First-principles data

As<sub>2</sub>SeS<sub>2</sub>, isolated sheet by PBEsol (remark: doubtful: it includes the strain energy of another functional's geometry) → E<sub>form</sub> -0.06 eV per atom
HfZr5N6O3 (Cm) by PBEsol → density 7.146 g/cm^3, average nearest-neighbor distance ⟨d<sub>NN</sub>⟩ 2.121 Å, lattice parameter a 13.41 Å, b-axis length 3.292 Å, c-axis length 8.188 Å, cell angle beta (conventional cell) 99.75 °
In<sub>6</sub>N<sub>5</sub>P (P3m1, #156) by GFN1-xTB (tight binding) → bulk modulus 71 GPa
α-cristobalite SiO2 (P41212) by PBE+D3(BJ) → bulk modulus 21 GPa; vs experimental value: bulk modulus 11.5 GPa (α-cristobalite (cristobalite I))
Ga<sub>2</sub>AlSb<sub>3</sub> (100) (Imm2, #44), 6.5 Å thick by rVV10 → IP 4.79 eV
In<sub>2</sub>AlP<sub>3</sub> (11-20) (P3m1, #156), 6.2 Å thick by HSE06 → IP 5.86 eV
HfZr<sub>4</sub>N<sub>5</sub> (R-3m, #166) by PBE → lattice parameter a 3.242 Å, c-axis length 39.72 Å
TiSi (Cmmm), (100) surface, 9.0 Å film by LDA → density of states within about 0.2 eV of the Fermi energy 0.776 states/eV per atom
YSc<sub>2</sub>InN<sub>4</sub> (I-4m2, #119), substitutional C impurity at the N site (C<sub>N</sub>) (next to 2 In, 3 Sc and 1 Y), substitution level 1/16 by PBE → lattice parameter a 4.683 Å, c-axis length 9.384 Å, mean distance between the dopant and its 6 nearest neighbours 2.348 Å, ΔV/V (per-atom volumes) 0.679 %
CdZnS<sub>2</sub> (11-20) (P3m1, #156), 3.9 Å thick by PBE0@PBE → CBM depth below vacuum 2.92 eV
cubic GaP (110), 9.6 Å thick by HSE06 → CBM depth below vacuum 4.22 eV; vs experimental value: electron affinity 3.74 eV ((110) face, photoemission ionisation energy less the band gap)
ThNiIn (P31m, #157), substitutional Al impurity at the In site (Al<sub>In</sub>), substitution level 1/9 by MACE-MPA-0 (machine-learned potential) → substitutional energy -0.28 eV